Compound	Space group	System	Theory	Cell volume per atom [Å3/atom]	measured
Ta-Re-W compound Ta₂Re₄W	C2/m	-	optB86b-vdW	16	-
strontium tin oxide Sr₂SnO₄	P4₂/ncm	+1% uniaxial strain parallel to [001]	DFT-PBEsol	15	-
TaWIr6	P-6m2	-1% biaxial strain in the (0001) plane	BEEF-vdW	15	-
Zn₃Mg₂S₂Se₃	Imm2	(010) in-plane biaxial strain of -1%	DFT-PBEsol	22	-
Pd-Li compound Pd₈Li	I4/mmm	-	DFT-r2SCAN	15	-
Mg2Sc2Co	I4/mmm	at 4 GPa	DFT (LDA)	18	-
Si₂CN₄	Aea2	+0.5% uniaxial strain parallel to [010]	GFN1-xTB (tight binding)	14	-
Mg₃HgSe₂Te₂	R3m	-	MACE-MPA-0 (machine-learned potential)	32	-
PbTl₂F₂I₄	I4/mmm	-	DFT-PBEsol	31	-
MgCa₅Te₅S	Cm	(100) in-plane biaxial strain of -1.5%	DFT-r2SCAN	30	-
Sr-Mg-Hg-In compound SrMgHg₂In₂	P3̄m1	-	DFT-r2SCAN	26	-
SO₂	Aea2	external pressure of 2 GPa	r2SCAN+D3(BJ)	15	SO2 (Aea2) at ambient pressure: volume = 18.45 Å³/atom (143 K, diffraction)